Computed values

Zn3STe2 in Cm ((010) biaxial strain, ε = +3%) was studied in PBE0@PBE, where its computed minimum vertical band gap equals 1.790 eV.

Within PBE, Cs2TaNbO6 in Pmm2 ((001) biaxial strain, ε = -3.6%) is found to have a computed minimum vertical band gap of 2.517 eV.

Within HSE06, SnGe3Se4 in Pm is found to have a computed minimum vertical band gap of 1.306 eV.

Within LDA, CaGaGeH in P3m1 is found to have a computed minimum vertical band gap of 0.854 eV.

Within LDA, SrCdBiF in P4/nmm is found to have a computed minimum vertical band gap of 0.579 eV.

Pb2Se2VO8Cl in P2_1 (pressure: 4 GPa) was studied in r²SCAN, where its computed minimum vertical band gap equals 1.373 eV.

Pb2MgS2Se in P3m1 was studied in HSEsol, where its computed minimum vertical band gap equals 1.084 eV.

In experiments on unstrained SnSe (Pnma), the smallest direct gap is 1.3 eV (bulk). Within GW (G0W0 from PBE), orthorhombic tin monoselenide in Pnma ((100) biaxial strain, ε = +1.2%) is found to have a computed minimum vertical band gap of 1.081 eV.

Within HSE06@PBE, In3GaTeSe3 in P3m1 ((0001) biaxial strain, ε = -1.2%) is found to have a computed minimum vertical band gap of 1.088 eV.

Within LDA, Ge2As2Te5 in P-3m1 is found to have a computed minimum vertical band gap of 0.236 eV.

Within PBE, InScO3 in P6_3/mmc is found to have a computed minimum vertical band gap of 2.421 eV.

Within HSE06, SnSi5C6 in P3m1 is found to have a computed minimum vertical band gap of 3.505 eV.

WMo3Se8 in Pmm2 was studied in HSE06, where its computed minimum vertical band gap equals 1.629 eV.

In the lab, AlN (F-43m) shows a smallest direct gap of 5.93 eV (film, spectroscopic ellipsometry). Within WC, aluminum nitride in P-6m2 (remark: doubtful: the gap is so narrow that the bands may be crossed or inverted) is found to have a computed minimum vertical band gap of 1.517 eV.

A two-dimensional crystal of Pt4Tl2Bi3Br3 (keeping the Pt4Tl2Bi3I3 lattice) was studied in vdW-DF-cx, where its computed minimum vertical band gap equals 1.183 eV.

MgBeSe2 in R-3m was studied in vdW-DF-cx (remark: doubtful: the cell isn't fully relaxed), where its computed minimum vertical band gap equals 1.865 eV.